Simulation summary

| crystal | space group | functional | remark | magnetization M [μ_B/atom] | expt. |
|---|---|---|---|---|---|
| NiC6I2 | R-3m, #166 | r²SCAN+rVV10 | the magnetic order is undecided | 0.22 | - |
| Li3Be2O2F3 | P-3m1, #164 | r²SCAN | - | 0.00 | - |
| Li10Hg2S7 | Fmm2 | LDA | - | 0.00 | - |
| CaNi4In | F-43m, #216 | PBE | - | 0.00 | - |
| Li10CrSi3O14 | P1 | r²SCAN | - | 0.00 | - |
| LuAgTeSe | P212121 | r²SCAN+D4 | - | 0.00 | - |
| Sr2NiFeO6 | I4/mmm | r²SCAN | - | 0.43 | SrFe0.5Ni0.5O3 (alloy, Pm-3m): saturation moment per atom = 0.36 μB (5 K, SQUID magnetometry) |
| LuB2C2 | P4/mbm, #127 | PBEsol | - | 0.00 | - |
| KEuMn2O6 | P4/mmm, #123 | HSE06 | - | 0.00 | - |
| KNa3FeO3 | Cmc2_1, #36 | r²SCAN | - | 0.00 | - |
| Cs3RbNi4O8 | Cm | r²SCAN | - | 0.00 | - |
| CuCrCl4 | P4/mbm, #127 | r²SCAN+U | - | 0.50 | - |
| CsXeF2(BF4) | P3m1, #156 | r²SCANh | - | 0.00 | - |
| Rb2VF6 | I4/mmm, #139 | r²SCAN+U | the magnetic order is undecided | 0.11 | - |
| LiZn4P3 | I-4m2, #119 | r²SCAN+rVV10 | - | 0.00 | - |
| NaLi2B2O4F | Amm2, #38 | r²SCAN | - | 0.00 | - |
| Ni3TeO6 | R-3, #148 | r²SCAN+U | - | 0.00 | - |
| Li5Cr9Mo2O19 | P1, #1 | r²SCAN+U | - | 0.00 | - |
| GdAl2Si2 | P-3m1, #164 | r²SCAN | the magnetic order is undecided | 1.44 | - |
| ZnSi(OH)6 | P21 | r²SCAN+rVV10 | - | 0.00 | - |
| Y2GeCl2 | R-3m | r²SCAN+rVV10 | - | 0.00 | - |
| LiCuMnSe2 | I-4, #82 | HSE06 | - | 0.00 | - |
| Ba8Mn2O9 | P-4m2, #115 | r²SCAN | - | 0.00 | - |
| ZnCP2 | I-42d | r²SCAN+rVV10 | - | 0.00 | - |
| LaIrIn2 | Cmcm, #63 | PBE | - | 0.00 | - |
| ScV4C4 | I4/m, #87 | PBEsol | - | 0.00 | - |
| Nb2RuB2 | P4/mnc | PBE | - | 0.00 | - |
| URh2Be2 | P4/nmm | r²SCAN | - | 0.00 | - |
| LaPdTl | P-62m | r²SCAN | - | 0.00 | - |
| KNiAuF6 | I-4m2 | r²SCAN+U | - | 0.00 | - |
| Li5InTe4 | I-4, #82 | HSEsol | - | 0.00 | - |
| ThRhGa | P-62m, #189 | r²SCAN | - | 0.00 | - |